DFT results

HSE06 predicts that CsAuAs4O6 (space group P6/mmm, No. 191) has a theoretical energy band gap of 1.61 eV.
GW (G₀W₀@r2SCAN) predicts that Be4TeSe3 (space group R3m, No. 160) (start: r²SCAN) has a theoretical energy band gap of 3.19 eV.
HSE06 gives Sr3O(CO4) (space group I4/mcm) a theoretical energy band gap of 6.58 eV.
r2SCAN gives Ti4MoSiSb2 (space group I4/mcm, No. 140) a theoretical energy band gap of 0.00 eV.
HSE06 gives LiPaO3 (space group Immm, No. 71) a theoretical energy band gap of 4.33 eV.
HSE06 gives Cu3PS4 (space group P63mc, No. 186) a theoretical energy band gap of 1.22 eV.
evGW0 predicts that Ag2MgF4 (space group I4/mmm, No. 139) has a theoretical energy band gap of 4.80 eV.
HSE06 gives Ga4SbAs3 (space group Pmc21, No. 26) a theoretical energy band gap of 1.09 eV. Experimentally, GaAs0.75Sb0.25 (alloy, F-43m) has a band gap of 1.08 eV (film, 300 K, photoemission).
HSE06 predicts that RaCuN (space group P4/mmm, No. 123) has a theoretical energy band gap of 0.00 eV.
HSE06 predicts that CuGeI3 (space group P3m1, No. 156) has a theoretical energy band gap of 1.49 eV.
HSE06 predicts that PbSn2O6 (space group P42/mnm, No. 136) has a theoretical energy band gap of 1.77 eV.
HSE06 predicts that CdRh2Se4 (space group Fd-3m) has a theoretical energy band gap of 1.29 eV.
r2SCAN+rVV10 gives Na3YBr6 (space group P-31c, No. 163) a theoretical energy band gap of 4.95 eV.
GW (G₀W₀@r2SCAN) predicts that Sc2CF2 (space group P-3m1, No. 164) has a theoretical energy band gap of 2.15 eV.
r2SCAN predicts that SrMg2Bi2 (space group P-3m1, No. 164) has a theoretical energy band gap of 1.11 eV.
HSE06 gives PbLa2F2 (space group P-3m1, No. 164) a theoretical energy band gap of 0.32 eV.
HSE06+D3 predicts that α-CuGaO2 has a theoretical energy band gap of 2.56 eV. When CuGaO2 (R-3m) is measured, the band gap is 2.55 eV (powder, optical absorption).
r2SCAN gives HfNi2Ge2 (space group I4/mmm) a theoretical energy band gap of 0.00 eV.
r2SCAN gives RbZnP3O9 (space group R32) a theoretical energy band gap of 5.65 eV.
r2SCAN gives AcPt2Si (space group Cmcm, No. 63) a theoretical energy band gap of 0.00 eV.
HSE06 gives Cu3Ta7O19 (space group P63/m) a theoretical energy band gap of 2.45 eV.
r2SCAN gives NpCu6Si2 (space group P4/mmm, No. 123) a theoretical energy band gap of 0.00 eV.
r2SCAN+rVV10 gives Ag2WS4 (space group I-42m, No. 121) a theoretical energy band gap of 1.46 eV.
HSE06 predicts that GaAlSb2 (space group P-4m2, No. 115) has a theoretical energy band gap of 1.10 eV.